Simulation summary

| compound | space group | system | functional | remark | result | measured |
|---|---|---|---|---|---|---|
| Ag2AuGa6Pd | No. 3 | - | SCAN+rVV10 | - | mean density of states in a window of roughly ±0.2 eV centred on EF 0.313 states/eV per atom | - |
| Sc4BSb2 | I4/mmm | -2% biaxial strain in the (100) plane | N12 | - | mean density of states in a window of roughly ±0.2 eV centred on EF 0.665 states/eV per atom; strain energy 11.95 meV/atom; average in-plane normal stress (+ tensile, − compressive) -4.667 GPa | - |
| InMnNb2 | No. 123 | - | DFT (LDA) | - | mean density of states in a window of roughly ±0.2 eV centred on EF 0.768 states/eV per atom; mean Fermi speed 3.331 10⁵ m/s | - |
| CaLa2Zn6 | No. 191 | +1.5% uniaxial strain along [0001] | WC | - | mean density of states in a window of roughly ±0.2 eV centred on EF 0.880 states/eV per atom | - |
| PbSc | No. 62 | - | DFT (LDA) | - | mean density of states in a window of roughly ±0.2 eV centred on EF 0.691 states/eV per atom | - |
| Co3MnNi2Pt2 | No. 115 | - | MS-B86bl | - | mean density of states in a window of roughly ±0.2 eV centred on EF 0.531 states/eV per atom; DOS spin polarization near EF -36.15 %; largest on-site spin moment 3.660 Bohr magnetons | - |
| PtZn3 | No. 139 | - | OFR2 | - | mean density of states in a window of roughly ±0.2 eV centred on EF 0.230 states/eV per atom; mean Fermi speed 9.802 10⁵ m/s | - |
| PSeU | No. 129 | +2.4% uniaxial strain along [001], other dimensions held | DFT (r2SCAN) | - | mean density of states in a window of roughly ±0.2 eV centred on EF 0.847 states/eV per atom; DOS spin polarization near EF 84.98 %; largest on-site spin moment 2.435 Bohr magnetons; strain energy 3.740 meV/atom; σ (uniaxial, tension positive) 2.386 GPa | unstrained PSeU (ZrSiS type, P4/nmm): ordered moment = 1.4 μB (for U) |
| Co3Hf2Mn | No. 166 | -0.5% biaxial strain in the (0001) plane | hybrid DFT (HSE06) | - | mean density of states in a window of roughly ±0.2 eV centred on EF 0.421 states/eV per atom; DOS spin polarization near EF -11.17 %; largest on-site spin moment 3.219 Bohr magnetons | - |
| A15 CoV3 | - | - | DFT (LDA) | doubtful: the average over energy may be far from the value at the Fermi level itself, and can even change the other way | mean density of states in a window of roughly ±0.2 eV centred on EF 0.831 states/eV per atom | - |
| CoIn2Ni2 | I4mm | - | HSE12 | - | mean density of states in a window of roughly ±0.2 eV centred on EF 0.215 states/eV per atom; DOS spin polarization near EF 2.82 %; largest on-site spin moment 1.819 Bohr magnetons | - |
| C54 TiGe2 | Fddd | - | DFT (r2SCAN) | - | mean density of states in a window of roughly ±0.2 eV centred on EF 0.335 states/eV per atom | - |
| Ti2V3Cu | R-3m | - | DFT (r2SCAN) | - | mean density of states in a window of roughly ±0.2 eV centred on EF 1.066 states/eV per atom; isotropic shear modulus μ (Hill approximation) 71.52 GPa; E_Hill 187.0 GPa; second-order elastic constant C11 242.0 GPa; second-order elastic constant C12 126.3 GPa; second-order elastic constant C13 104.0 GPa | - |
| S4Sn3Te2 | No. 156 | +2% biaxial strain in the (0001) plane | r²SCAN+D3(BJ) | - | mean density of states in a window of roughly ±0.2 eV centred on EF 0.173 states/eV per atom; strain energy 6.637 meV/atom; average in-plane normal stress (+ tensile, − compressive) 2.057 GPa | - |
| AuGa3Ge2Sc3 | No. 189 | - | WC | - | mean density of states in a window of roughly ±0.2 eV centred on EF 0.543 states/eV per atom | - |
| Al2Ir | No. 225 | - | DFT (LDA) | - | mean density of states in a window of roughly ±0.2 eV centred on EF 0.406 states/eV per atom; mean Fermi speed 8.632 10⁵ m/s; isotropic shear modulus μ (Hill approximation) 43.83 GPa; E_Hill 120.0 GPa; second-order elastic constant C11 208.6 GPa; second-order elastic constant C12 123.8 GPa | - |
| Ca2IrNi3P4 | No. 115 | at 16 GPa | BLYP | - | mean density of states in a window of roughly ±0.2 eV centred on EF 0.477 states/eV per atom | - |
| Al2B2Nb3W | No. 156 | - | DFT (LDA) | - | mean density of states in a window of roughly ±0.2 eV centred on EF 0.363 states/eV per atom | - |
| Pt3V2 | No. 71 | at 3 GPa | BEEF-vdW | - | mean density of states in a window of roughly ±0.2 eV centred on EF 0.888 states/eV per atom | - |
| AlNdSi2 | No. 164 | +2.4% biaxial strain in the (0001) plane, other dimensions held | DFT (PBEsol) | - | mean density of states in a window of roughly ±0.2 eV centred on EF 1.632 states/eV per atom; DOS spin polarization near EF 79.70 %; largest on-site spin moment 3.229 Bohr magnetons; strain energy 13.40 meV/atom; average in-plane normal stress (+ tensile, − compressive) 4.199 GPa | - |
| Ti2Fe2Rh2AlGa | P-4m2 | - | DFT (LDA) | - | mean density of states in a window of roughly ±0.2 eV centred on EF 0.142 states/eV per atom | - |
| IrS3Y4 | No. 65 | - | DFT (PBEsol) | - | mean density of states in a window of roughly ±0.2 eV centred on EF 0.595 states/eV per atom | - |
| Ag4Au3 | No. 71 | +2.25% uniaxial strain along [100] | DFT (r2SCAN) | - | mean density of states in a window of roughly ±0.2 eV centred on EF 0.245 states/eV per atom; strain energy 1.823 meV/atom; σ (uniaxial, tension positive) 1.525 GPa | - |
| AgTi3 | No. 221 | - | r²SCAN+rVV10 | - | mean density of states in a window of roughly ±0.2 eV centred on EF 1.710 states/eV per atom; mean Fermi speed 1.627 10⁵ m/s | - |
| GeNiV | No. 139 | on the lattice of TiVGe | DFT (r2SCAN) | - | mean density of states in a window of roughly ±0.2 eV centred on EF 0.986 states/eV per atom | - |
| InMo | P4/nmm | - | hybrid DFT (HSE06) | - | mean density of states in a window of roughly ±0.2 eV centred on EF 0.366 states/eV per atom | - |
| Al5Pd2Pt | No. 139 | on the lattice of Al5PtNi2 | hybrid DFT (HSE06) | - | mean density of states in a window of roughly ±0.2 eV centred on EF 0.162 states/eV per atom; isotropic shear modulus μ (Hill approximation) 78.51 GPa; E_Hill 211.2 GPa; second-order elastic constant C11 312.9 GPa; second-order elastic constant C12 181.6 GPa; second-order elastic constant C13 202.6 GPa | - |
| BaLaMg2Ni | No. 123 | - | N12-SX | - | mean density of states in a window of roughly ±0.2 eV centred on EF 0.416 states/eV per atom | - |
| Mn3Ge | Pm-3m | spins up-up-down | DFT (r2SCAN) | - | mean density of states in a window of roughly ±0.2 eV centred on EF 0.563 states/eV per atom; mean Fermi speed 3.771 10⁵ m/s; DOS spin polarization near EF 9.35 %; largest on-site spin moment 3.528 Bohr magnetons | Mn3Ge (P63/mmc): ordered moment = 2.2 μB (for Mn, give or take 0.1, at 10 K, by polarised neutron diffraction, on a single crystal) |
| Al2Mo3 | No. 127 | - | SOGGA11 | - | mean density of states in a window of roughly ±0.2 eV centred on EF 0.822 states/eV per atom | - |
| LiPtSr2 | No. 160 | - | r²SCAN+SOC | - | mean density of states in a window of roughly ±0.2 eV centred on EF 0.649 states/eV per atom | - |
| Co4N | Pm-3m | at 12 GPa | DFT (r2SCAN) | - | mean density of states in a window of roughly ±0.2 eV centred on EF 0.988 states/eV per atom; DOS spin polarization near EF -79.69 %; largest on-site spin moment 2.068 Bohr magnetons | Co4N (Pm-3m): ordered moment = 1.75 μB (film, for Co, 17 K, polarised neutron reflectivity at 0.5 T) |